Pb2CdF6 (Immm) by r2SCAN (remark: without LO-TO splitting) -> highest phonon wavenumber at q = 0 (without LO–TO splitting) 355 1/cm
LiSc(CN2)2 (P2/m) by PBEsol (remark: without LO-TO splitting) -> highest phonon wavenumber at q = 0 (without LO–TO splitting) 2061 1/cm
KBSe2 (Fddd) by r²SCAN+rVV10 (remark: without LO-TO splitting) -> highest phonon wavenumber at q = 0 (without LO–TO splitting) 701 1/cm
Na2Ba2UO2S4 (P-1) by r2SCAN (remark: without LO-TO splitting) -> highest phonon wavenumber at q = 0 (without LO–TO splitting) 680 1/cm
Tl4IBr3 (Im-3m) by r²SCAN+rVV10 (remark: without LO-TO splitting) -> highest phonon wavenumber at q = 0 (without LO–TO splitting) 77 1/cm
BePH (P4/nmm) by r2SCAN (remark: without LO-TO splitting) -> highest phonon wavenumber at q = 0 (without LO–TO splitting) 2462 1/cm
layered perovskite K2SrTa2O7 by r2SCAN (remark: without LO-TO splitting) -> highest phonon wavenumber at q = 0 (without LO–TO splitting) 810 1/cm
Fr2NaYF6 (Fm-3m) by HSE06 (remark: without LO-TO splitting) -> highest phonon wavenumber at q = 0 (without LO–TO splitting) 450 1/cm
B2 potassium fluoride by r2SCAN (remark: without LO-TO splitting) -> highest phonon wavenumber at q = 0 (without LO–TO splitting) 164 1/cm; vs observed: KF (Fm-3m): highest zone-centre phonon = 185.8 cm⁻¹
KZnScTe3 (Cmcm) by r2SCAN (remark: without LO-TO splitting) -> highest phonon wavenumber at q = 0 (without LO–TO splitting) 236 1/cm
K3NbO4 (Pmn21) by r2SCAN (remark: without LO-TO splitting) -> highest phonon wavenumber at q = 0 (without LO–TO splitting) 814 1/cm
Tl2Bi2SnO6 (P-3) by r²SCAN+rVV10 (remark: without LO-TO splitting) -> highest phonon wavenumber at q = 0 (without LO–TO splitting) 606 1/cm
BaB2P4 (C2) by r²SCAN+rVV10 (remark: without LO-TO splitting) -> highest phonon wavenumber at q = 0 (without LO–TO splitting) 693 1/cm
Ba2ReO5(CN) (Pm) by r²SCAN+rVV10 (remark: without LO-TO splitting) -> highest phonon wavenumber at q = 0 (without LO–TO splitting) 2129 1/cm
Na2ThTi3O9 (Pnma) by r2SCAN (remark: without LO-TO splitting) -> highest phonon wavenumber at q = 0 (without LO–TO splitting) 936 1/cm
TlIF4 (I4/mcm) by HSE06 (remark: without LO-TO splitting) -> highest phonon wavenumber at q = 0 (without LO–TO splitting) 513 1/cm